First-principles data

KCu$_{3}$O$_{2}$ [P$\bar{3}$m1] by PBEsol => Debye temperature (elastic) 161.6 K
ScYPtGa [Amm2] by PBEsol => lowest optical phonon frequency at Γ (imaginary shown as negative) 94.45 cm-1, dimensionless electron–phonon coupling λ$_{el}$-ph 0.741, electron mean free path (EMFP) at room temperature 2.115 nm
BeS [P$\bar{3}$m1] by r²SCAN+D3(BJ) => lowest optical phonon frequency at Γ (imaginary shown as negative) 171.6 cm-1
Na$_{2}$CdGeSe$_{4}$ [I$\bar{4}$2m] by PBEsol => K$_{0}$ 29 GPa
VTl2F4 [I4/mmm], +1.6% biaxial strain in the (001) plane by AM05+U => calculated E$_{g}$ 0.33 eV
KBrCl$_{2}$ [R$\bar{3}$m] by r2SCAN => CBM effective mass 1.21 m_0
alpha-TiPt by HISS => cell volume per atom 15.1 Å³ per atom [experiment: TiPt (Pm-3m): volume 16.26 Å³/atom (diffraction)]
BaCrF$_{6}$ [R$\bar{3}$] by HSE06 => E$_{f}$ -3.21 eV atom⁻¹
CoPt$_{3}$Si$_{8}$ [Pm$\bar{3}$m] by r2SCAN => cell volume per atom 15.0 Å³ per atom
Zr$_{6}$Ti$_{4}$AgAu [I4/mmm] by HSE06 => E$_{f}$ -0.06 eV atom⁻¹
HfGeSi$_{2}$O$_{8}$ [Immm] by r2SCAN => harmonic mean of the directional hole effective masses 1.517 m_0, G$_{H}$ 148.7 GPa, polycrystalline Young's modulus (Hill) 376.9 GPa, ν$_{H}$ 0.268, polycrystalline longitudinal sound velocity 8.531 km s⁻¹
rhombohedral GeTe, +1% uniaxial deformation along [1$\bar{1}$00] by r2SCAN => calculated E$_{g}$ 0.54 eV [experiment: unstrained GeTe (distorted rock salt, R3m): band gap 0.6 eV]
W$_{2}$TiS$_{5}$Te [Cm] by B3LYP+SOC => calculated smallest valence-to-conduction band gap at the same k-point 1.044 eV
CsK$_{3}$Au$_{2}$Bi$_{2}$ [Pm] by M06-HF => calculated E$_{g}$ 5.27 eV
WGa$_{2}$ [R$\bar{3}$m] by PBEsol => K$_{0}$ 149 GPa
SnS [P3m1], (0001) plane strained biaxially by +1.5%, remaining dimensions unchanged by r²SCAN+rVV10 => average nearest-neighbour interatomic distance 2.632 Å, shortest Sn nearest-neighbour distance 2.632 Å, longest Sn bond length in the first coordination shell 2.632 Å